First-principles data

compound & symmetry & case & theory & result & measured \\
\hline
ZrHf3TaCo & Imm2 & - & GAM & net magnetic moment μ 0.11 μ_B/atom & - \\
SrPt2GaAl & I-4m2 & (100) surface, 10.5 Å film & DFT-HSE06 & DOS within ~0.2 eV of E$_{F}$ 0.395 states/eV per atom & - \\
ordered Ba$_{0.5}$Sr$_{0.5}$Ag$_{4}$Zn & P$\bar{6}$m2 & - & DFT-PBEsol & formation energy per atom -0.18 eV per atom & - \\
Hf$_{2}$MnCo$_{3}$ & R$\bar{3}$m & - & HISS & DOS within ~0.4 eV of E$_{F}$ 0.379 states/eV per atom; spin polarisation in the vicinity of the Fermi level 0.54 %; highest spin moment of any atom 3.516 μB & - \\
Sr3In4Ge2 & C2/m & (010) surface, 6.9 Å film & DFT-r2SCAN & average nearest-neighbor distance ⟨d$_{NN}$⟩ 2.903 angstrom; slab thickness d between the centres of the outermost atoms 4.925 angstrom; smallest interatomic separation 2.713 angstrom & - \\
TiTa & P4/nmm & (100) surface, 8.2 Å film & DFT-PBEsol & surface energy per unit area 2.18 J m⁻² & - \\
CaSnO$_{3}$ (calcium stannate) & R$\bar{3}$ & tin-site phosphorus, 1 in every 8 substituted & DFT-r2SCAN & computed largest energy gap near the Fermi level 3.431 eV; computed gap between the highest occupied and lowest unoccupied levels 0.000 eV & undoped CaSnO3 (R-3): band gap 4.4 eV (powder, optical absorption) \\
Pb$_{4}$SnSe$_{2}$Te$_{3}$ & Imm2 & - & DFT-PBEsol & computed band gap 0.19 eV & - \\